DFT results

* ThTiO4 (thorium titanium oxide) (P2/c): r²SCAN V/N 13 Å3/atom
* Ca2BeP2 (calcium beryllium phosphide) (Pmmn): r²SCAN magnetic moment 0.0 μB/atom
* CaPb4Se5 (I4/m): HSE06 computed Eg 1.4 eV
* Be2TeSe (I-42d): r²SCAN+rVV10 V/N 20 Å3/atom
* cubic potassium metaniobate: PBE magnetic moment 0.0 μB/atom
* copper dinitrate (C2/c): PET-OMat, harmonic (on a structure that the potential relaxed and DFT didn't) lowest Γ-point optical phonon frequency from a machine-learned potential (negative if imaginary) 42 1/cm, ML-potential frequency of the top Gamma-point phonon excluding the LO shift 1504 1/cm, minimum phonon frequency over cell-doubling q-points with a machine-learned interatomic potential (negative values denote imaginary frequencies) -22 1/cm, frequency of the most unstable phonon mode with a machine-learned interatomic potential (negative, or 0 if all modes are stable) -22 1/cm, phonon ω_max (MLIP) 1523 1/cm
* Nd3Cu3Sb4 (I-43d): r²SCAN+rVV10 rigidity modulus 56 GPa, Young's modulus (Y) 137 GPa
* Ca2HfTiO6 (calcium hafnium titanium oxide) (P21/c): r²SCAN magnetic moment 0.0 μB/atom
* Ba-Al compound BaAl2 (P4/nmm): r²SCAN magnetic moment 0.0 μB/atom
* rubidium calcium trichloride (R-3): r²SCAN+rVV10 E_f -2.6 eV atom⁻¹
* Tl5Se2Br (I4/mcm): HSE06, on r²SCAN+rVV10's cells strain-induced change in Eg (HSE06, 1% in-plane tension) 98 meV
* B2 CoGa (Pm-3m): r²SCAN maximum local moment m_max 0.72 μ_B, magnetisation μ0M 0.00 T, Fermi-level spin polarization magnitude 0.0 %, E(lowest non-FM order) − E(FM) -39 meV per magnetic atom
* BaTe (Cmcm): PBE ρ_calc 5.34 g/cm³, decomposition energy (negative if stable) 111 meV per atom, atomization energy per atom 3.86 eV atom⁻¹; vs lab value: BaTe (Fm-3m): cohesive energy = 707 kJ/mol (heats of formation); BaTe (phase not stated): density = 5.13 g/cm³ (cubic)
* defect chalcopyrite cadmium aluminum selenide: r²SCAN+rVV10 computed lowest direct bandgap 2.68 eV; vs lab value: band gap = 3.07 eV (single crystal, 85 K, transmittance and reflectance)
* Ag3HgCl6 (silver mercury chloride) (P21/c): r²SCAN+rVV10 magnetic moment 0.0 μB/atom
* Ba-La-Fe compound Ba8LaFe (P-3m1): PBEsol ρ_calc 4.41 g/cm³, density of states at the Fermi level 1.50 per eV per atom
* rhombohedral Bi2Se3 (R-3m): HSE06+D3 E_f -0.4 eV atom⁻¹; vs lab value: formation enthalpy = -33.5 kcal/mol (298 K, high-temperature calorimetry)
* tetraphosphorus nonaoxide (Cc): r²SCAN+D4 V/N 13 Å3/atom
* cadmium monoantimonide (Fm-3m): r²SCAN+rVV10 E_f 0.1 eV atom⁻¹; vs lab value: CdSb (Pbca): formation enthalpy = -14.4 kJ/mol (298 K)
* lanthanum orthoborate (Pnma): r²SCAN ρ_calc 5.30 g/cm³, decomposition energy (negative if stable) -69 meV per atom, atomization energy per atom 7.07 eV atom⁻¹; vs lab value: LaBO3 (high-temperature monoclinic, P21/m): density = 5.06 g/cm³ (directly measured density)
* Li10Ni27Sn3O40 (lithium nickel tin oxide) (P1): r²SCAN+U V/N 9 Å3/atom
* ferroelectric tin hexathiohypodiphosphate: HSE06 computed lowest direct bandgap 3.03 eV
* Th-Rh-Zn compound ThRh2Zn2 (I4/mmm): PBE ρ_calc 10.34 g/cm³, decomposition energy (negative if stable) 54 meV per atom, atomization energy per atom 4.54 eV atom⁻¹, density of states at the Fermi level 0.45 per eV per atom
* Li5Ga2Al3O10 (lithium gallium aluminum oxide) (R3m): r²SCAN E_f -2.6 eV atom⁻¹
* Pu-Ni-Cd compound PuNi4Cd (F-43m), element: H: r²SCAN average binding energy per inserted H atom 0.10 eV
* Ba4Hg5In3 (Pm): r²SCAN V/N 32 Å3/atom
* cesium dichloroiodate (R-3m): DD-r²SCANH with spin-orbit coupling computed Eg 4.4 eV
* Bi2AlCrO6 (bismuth aluminum chromium oxide) (P21/c): r²SCAN+U V/N 11 Å3/atom
* Sr3Fe2O5 (strontium iron oxide) (Immm): r²SCAN+U E_f -2.5 eV atom⁻¹
* Be4Cr3O13 (beryllium chromium oxide) (P-4): HSE06 computed Eg 4.2 eV
* Sm-Mg-Cd compound Sm2Mg3Cd (P-3m1): the free ion's multiplets theoretical free-ion effective moment per f ion at 300 K 1.6 μ_B
* HfFe2P2 (hafnium iron phosphide) (Pnma): r²SCAN V/N 12 Å3/atom